DFT results

crystal, space group, system, method, remark, result, expt.
W2NbMoGe2Si6, Pm, -, r2SCAN+rVV10, doubtful: it includes the strain energy of another functional's geometry, E_f -0.3 eV atom⁻¹, -
Y2GeSiO7, Cm, -, MACE-MPA-0 (machine-learned potential), -, volume 14 Å³ per atom, -
VMoGe4, P2_1/m, -, DFT (PBEsol), -, DOS within ~0.4 eV of E_F 0.431 states/eV per atom, -
wurtzite AlP, P63mc, "(11-20) surface, 5.8 Å film", DFT (PBEsol), -, ionisation energy 5.8 eV, -
HfSSe, P3m1, -, HSEsol, -, calculated largest E_g near the Fermi energy 1.165 eV; calculated HOMO-LUMO energy gap ΔE_HL 1.165 eV, -
Ni3In2Bi2, C2/m, "(010) slab, 10.4 Å film", DFT (r2SCAN), -, DOS within ~0.2 eV of E_F 0.510 states/eV per atom, -
ordered Cs0.5Rb0.5GaS2, C2, "(100) slab, 10.6 Å film", DFT (PBE), -, electron affinity 2.6 eV, -
ordered AlP0.2As0.4Sb0.4, P1, "Ge_As center (site 1 of 2), 1 in 6", DFT (LDA), doubtful: it includes the strain energy of another functional's geometry, substitutional energy 1.6 eV, -
Cd2P3I, C2/c, "(001) slab, 7.4 Å film", MACE-MPA-0+D3(BJ) (machine-learned potential), -, surface energy σ 0.7 J m⁻², -
Cs3ScV2O8, P-3m1, "neutral Cs vacancy (12-fold site), 28-atom cell", vdW-DF-cx, -, total spin moment m_s of the cell 0.999 Bohr magnetons; maximum spin magnetic moment on a single atom 0.098 Bohr magnetons, -
La2Y2ScAl3O12, P-4, -, DFT (PBEsol), doubtful: the cell and its end members may not have kept one structure, ΔH_mix relative to LaYAl2O6 (I-42m) and LaYSc2O6 (I-42m) 6.934 meV/atom, -
ordered Ge0.375Si0.625, R3m, "Sb_Si center (site 2 of 5), 1 in 20", mBJ, -, calculated largest E_g near the Fermi energy 0.756 eV; calculated HOMO-LUMO energy gap ΔE_HL 0.000 eV, -
MoSeTe, P-6m2, "neutral Se-on-Mo antisite (next to 6 Se), 24-atom cell", DFT (LDA), -, calculated largest E_g near the Fermi energy 0.236 eV; calculated HOMO-LUMO energy gap ΔE_HL 0.000 eV, -
YTaGa2As2, F222, -, DFT (PBEsol), -, volume 18 Å³ per atom, -
MnFeNi, I4mm, -, DFT (PBE), not the ground state, DOS within ~0.2 eV of E_F 1.383 states/eV per atom; Fermi velocity averaged over the Fermi surface 2.267 10⁵ m/s; degree of spin polarisation around E_F 46.95 %; maximum spin magnetic moment on a single atom 2.234 Bohr magnetons; isotropic shear modulus μ (Hill approximation) 65.66 GPa; Young's modulus E in the Hill approximation 177.1 GPa, "MnFeNi (alloy, Fm-3m): shear modulus 76.1 GPa (293 K)"
brucite H2MgO2, P-3m1, -, SevenNet-0+D3(BJ) (machine-learned potential), -, volume 8 Å³ per atom, volume 8.20 Å³/atom (diffraction)
SnGe4, Imm2, "As substituting for Ge (site 5 of 5), 12.5% As", DFT (r2SCAN), -, DOS within ~0.4 eV of E_F 0.175 states/eV per atom, -
TiSnS3Se, P3m1, "Se_Sn^× center, 24-atom cell, from the pure elements", r2SCAN+rVV10, doubtful: it includes the strain energy of another functional's geometry, formation energy 2.0 eV, -
boron nitride, P-6m2, "sheet, 2 layers", non-SCC DFTB+LJ (tight binding), -, effective mass of electrons 0.53 mₑ, -
In4CN3, Pm-3m, "N_C^× center, 32-atom cell, from the pure elements", SevenNet-l3i5 (machine-learned potential), -, formation energy -2.4 eV, -
AgAl, R-3m, "(10-11) slab, 5.1 Å film", MACE-MPA-0 (machine-learned potential), -, surface energy σ 0.8 J m⁻², -
ThCoSi3, I4mm, "(100) surface, 10.3 Å film", DFT (r2SCAN), -, mean NN distance 2.402 Å; film thickness (nucleus to nucleus) 8.552 Å; min. internuclear distance 2.167 Å, -
C11b niobium disilicide, -, "(100) slab, 6.6 Å film", DFT (PBEsol), -, work function Φ 4.2 eV, NbSi2 (P6222): work function 4.34 eV
half-Heusler ScNiSb, -, -, DFT (PBEsol), -, lattice parameter along the a axis 6.031 Å; density ρ 6.824 g/cc; mean NN distance 2.612 Å; min. internuclear distance 2.612 Å, a = 6.07 Å (X-ray diffraction)
Sc3InAlN5, I4mm, "(110) surface, 4.4 Å film", DFT (LDA), -, calculated band gap 0.7 eV, -
MgZn2SiO5, P4/nmm, -, DFT (PBE), -, effective mass of electrons 0.30 mₑ, -
TiSiC2, P3m1, "P_C center (site 8 of 8), 1 in 24", SevenNet-0 (machine-learned potential), -, substitutional energy -0.9 eV, -
cesium hexafluorostannate, P-3m1, "(11-20) slab, 12.6 Å film", PBE+D3(BJ), -, ionisation energy 7.6 eV, -
Ga3AsBi2, Cm, "Bi_Ga^× center (next to 2 As and 2 Bi), 30-atom cell", DFT (PBEsol), -, DOS within ~0.4 eV of E_F 0.103 states/eV per atom, -
TiMoN2, P-3m1, "(10-10) slab, 7.4 Å film", DFT (PBE), -, surface energy σ 2.0 J m⁻², -
Pt, Fm-3m, "(111) surface, 11.4 Å film", PET-OMAD-S (machine-learned potential), -, surface energy σ 1.6 J m⁻², Pt (Fm-3m): mean surface energy 2.28 J/m² (solid at melting point)
PtHgSn, F-43m, "(110) slab, 4.5 Å film", DFT (PBEsol), -, DOS within ~0.2 eV of E_F 0.646 states/eV per atom, -